First-principles data

cinnabar (HgS) (space group P3221) by HSEsol -> calculated smallest direct gap 2.078 eV [observed: band gap 2.0 eV]
Li<sub>8</sub>Se<sub>3</sub>O (space group Pm-3m), in the unit cell of Li<sub>8</sub>S<sub>3</sub>O by HSE06@PBE -> calculated smallest direct gap 3.446 eV
Ba<sub>2</sub>TiSnO<sub>6</sub> (space group Fm-3m) by r2SCAN -> calculated smallest direct gap 3.401 eV
Pb3HfTi2O9 (space group P4/mmm) by SCAN -> calculated smallest direct gap 2.044 eV
cubic perovskite barium cerate by r2SCAN -> calculated smallest direct gap 2.636 eV [observed: BaCeO3 (Pnma): optical gap 4.1 eV (at an unstated temperature, by optical absorption spectroscopy)]
zinc pyroarsenate (Zn<sub>2</sub>As<sub>2</sub>O<sub>7</sub>) (space group C2/m), in the unit cell of Zn<sub>2</sub>V<sub>2</sub>O<sub>7</sub> by HSE06 -> calculated smallest direct gap 3.785 eV
BaSnHf2O6 (space group Pmm2), +1.6% biaxial strain in the (001) plane by PBE0@PBE -> calculated smallest direct gap 4.766 eV
Ga<sub>2</sub>AlAs<sub>3</sub> (space group Imm2), [010] axis strained uniaxially by +1% by r2SCAN -> calculated smallest direct gap 1.318 eV
B<sub>4</sub>AlSbAs<sub>4</sub> (space group Cm), +3% shear deformation between [010] and [001] by HSE06@PBE -> calculated smallest direct gap 1.541 eV
Cs<sub>2</sub>SnGeBr<sub>6</sub> (space group P4/m) by r2SCAN -> calculated smallest direct gap 0.390 eV [observed: Cs2SnGeBr6 (alloy, Pm-3m): band gap 1.9 eV (diffuse reflectance)]
lithium tantalate (LiTaO<sub>3</sub>) (space group Cmcm) by r2SCAN -> calculated smallest direct gap 4.279 eV [observed: LiTaO3 (R3c): smallest direct gap 4.9 eV (298 K)]
Ba<sub>6</sub>GeN<sub>2</sub>Te (space group P-6m2), (0001) plane strained biaxially by -0.5% by HSE06@PBE (remark: doubtful: the step to a band edge, which was taken from another method's bands, may not hold here) -> calculated smallest direct gap 0.669 eV
Cd2ZnSeTe2 (space group Imm2), +4.5% shear strain between [010] and [001] by PBE -> calculated smallest direct gap 0.522 eV
Ba<sub>3</sub>HfTi<sub>2</sub>O<sub>9</sub> (space group Pmm2) by r2SCAN -> calculated smallest direct gap 2.976 eV
InAlO<sub>3</sub> (space group Cc), [010] axis strained uniaxially by -1.5% by HSE06@PBE -> calculated smallest direct gap 3.927 eV
platinum disulfide (PtS<sub>2</sub>), 2D form by HSE06@PBE -> calculated smallest direct gap 2.861 eV
In<sub>2</sub>AuCl<sub>3</sub> (space group P-3m1), under 1.5 GPa pressure by HSEsol -> calculated smallest direct gap 1.748 eV
CsAg<sub>3</sub>O<sub>2</sub> (space group P-3m1) by HSE06+D3(BJ) -> calculated smallest direct gap 2.651 eV
AsGaSe<sub>2</sub>Te (space group Cm), in the unit cell of SbGaSe<sub>2</sub>Te by rev-vdW-DF2 (remark: doubtful: the gap is so narrow that the bands may be crossed or inverted) -> calculated smallest direct gap 0.184 eV
HfSi<sub>3</sub>C<sub>4</sub> (space group P3m1), under 6 GPa pressure by PBE -> calculated smallest direct gap 0.911 eV
BiTaF<sub>8</sub> (space group Cmmm), under 1.5 GPa pressure by HSE06@PBE -> calculated smallest direct gap 5.033 eV
rutile-type silica, [110] axis strained uniaxially by +4.5% by PBE0@PBE -> calculated smallest direct gap 7.803 eV [observed: unstrained SiO2 (P42/mnm): optical gap 8.75 eV (single crystal, 290 K, optical absorption threshold)]
CdZn<sub>3</sub>S<sub>3</sub>Se (space group R3m), [0001] axis strained uniaxially by -0.5% by PBEsol -> calculated smallest direct gap 1.414 eV
Pb<sub>2</sub>TiSnO<sub>6</sub> (space group P4/mmm) by LDA -> calculated smallest direct gap 1.814 eV
Li2PdO2 (space group Immm) by PBEsol -> calculated smallest direct gap 1.735 eV
LaAg2AlO4 (space group C2/m), at 10 GPa by PBEsol -> calculated smallest direct gap 1.761 eV
CdI2-type tin diselenide, [0001] axis strained uniaxially by -1.5% by HSE06 -> calculated smallest direct gap 1.246 eV [observed: unstrained SnSe2 (P-3m1): smallest direct gap 1.62 eV (optical measurement)]
ordered Ga<sub>0.5</sub>Al<sub>0.5</sub>Sb (space group Cm), [001] axis strained uniaxially by -1.6% by PBE0@PBE -> calculated smallest direct gap 1.455 eV
BaB<sub>2</sub>ZrO<sub>6</sub> (space group R-3), (0001) plane strained biaxially by -1% by HSEsol -> calculated smallest direct gap 6.321 eV
Sb<sub>3</sub>In<sub>2</sub>GaSe<sub>6</sub>Te<sub>3</sub>, 2D form by r2SCAN+D3(BJ) -> calculated smallest direct gap 0.857 eV
gold(I) bromide (AuBr) (space group P4<sub>2</sub>/ncm) by GW (G0W0 from PBE) -> calculated smallest direct gap 2.592 eV
ordered Ga<sub>0.25</sub>Al<sub>0.75</sub>N (space group P3m1), (0001) plane strained biaxially by -1.5% by HSE06@PBE -> calculated smallest direct gap 4.773 eV [observed: Ga0.25Al0.75N (alloy, wurtzite, P63mc): band gap 5.25 eV (film, 300 K, deep-UV photoluminescence)]